DFT results

crystal; space group; system; method; remark; result; experiment
Ta3Pd2; #139; biaxially strained by -1% in the (001) plane; r2SCAN-L; doubtful; energy relative to the unstrained cell 3.032 meV/atom; -
Ga5B3Sb8; #160; -; DFT-PBEsol; -; volume 24.3 Å³/atom; -
Ti2NbV2Fe; #12; biaxially strained by -3% in the (100) plane; DFT (r2SCAN); -; "energy relative to the unstrained cell 23.69 meV/atom; mean in-plane stress, positive in tension -8.577 GPa"; -
Fe2IrZn; #123; -; DFT (LDA); doubtful: it includes the strain energy of another functional's geometry; energy of formation 0.01 eV/atom; -
Er2PdAg; P4/mmm; -; DFT-PBEsol; -; "density of states within about 0.2 eV of the Fermi level 3.577 states/eV per atom; spin polarisation near the Fermi level -85.40 %; largest spin moment on one atom 2.498 μB"; -
MgFePt2; #123; (001) plane strained biaxially by +1%, remaining dimensions unchanged; hybrid DFT (HSE06); -; net moment 1.02 μB/atom; -
NaCd2InSe3S; #8; -; DFT (r2SCAN); -; "mean distance from S to its 4 nearest neighbours 2.578 Å; mean distance from Se to its 4 nearest neighbours 2.684 Å"; -
NBrCl; #2; -; MS-PBEl; doubtful; hole mass (harmonic mean over directions) 2.086 m_e; -
RbHS; #107; -; TASK; -; computed smallest direct gap 5.367 eV; -
In2SnGeSe4; #10; -; MACE-MPA-0 (machine-learned potential); -; bulk modulus 48 GPa; -
MgCdPd3Si; R3m; +0.8% uniaxial strain along [1-100]; MACE-MPA-0 (machine-learned potential); -; lowest optical phonon at the zone centre (negative if imaginary) -38.53 cm⁻¹; -
SrHfF6; #166; -; rev-vdW-DF2; -; computed smallest direct gap 6.785 eV; -
Sn2ZnO2Cl2; C2/m; -; DFT (LDA); -; mean electron mass 0.44 m_e; -
Y2Ag2Ga; #65; -; HSEsol; without LO-TO splitting; top optical phonon 182 cm-1; -
AgPt; #129; (4,4) superlattice; DFT-PBEsol; -; phonon-limited resistivity at 300 K 11.0 μΩ cm; -
Pt2CuGa; #47; -; hybrid DFT (HSE06); -; "transverse speed of sound in a polycrystal 2.054 km/s; elastic Debye temperature 285.5 K"; -
K2MgCl2I2; #139; -; DFT (LDA); -; computed band gap 3.66 eV; -
SbNbO4; #36; -; DFT-PBEsol; -; volume 13.8 Å³/atom; SbNbO4 (Pna21): volume = 13.47 Å³/atom (diffraction)
tetragonal BaO2; I4/mmm; -0.75% uniaxial strain along [001]; DFT (r2SCAN); -; "lowest optical phonon at the zone centre (negative if imaginary) 166.8 cm⁻¹; mean electronic relative permittivity 3.370; long-wavelength refractive index (mean over directions) 1.836; birefringence (extraordinary less ordinary index) 0.082"; unstrained BaO2 (I4/mmm): refractive index = 1.85 (at 589 nm, greatest principal value)
HfZr3I8; #160; -; v2-sregTM; -; mean electron mass 0.52 m_e; -
zircon-type LuPO4; I41/amd; -; PET-OMat-S (machine-learned potential); -; "mean lattice thermal conductivity at 300 K 11.44 W/(m K); lattice thermal conductivity across the c axis at 300 K 9.811 W/(m K); lattice thermal conductivity along the c axis at 300 K 14.69 W/(m K); mean lattice thermal conductivity at 300 K with a single isotope of each element 11.46 W/(m K)"; thermal conductivity = 11.97 W/(m K) (polycrystal, 98% dense, 293 K, from thermal diffusivity and specific heat)
SnGe2; #164; biaxially strained by -0.5% in the (0001) plane; r2SCAN+SOC; -; computed band gap 0.00 eV; -
Y4Co4Si3Ge; #107; -; DFT-PBEsol; -; computed band gap 0.00 eV; -
Rb4HFBr2; #10; -; DFT (r2SCAN); -; "lattice constant a 7.742 Å; lattice constant b 4.477 Å; lattice constant c 7.878 Å; density 3.357 g/cm³; mean distance to the nearest neighbour 3.076 Å; β of the conventional cell 109.1 °"; -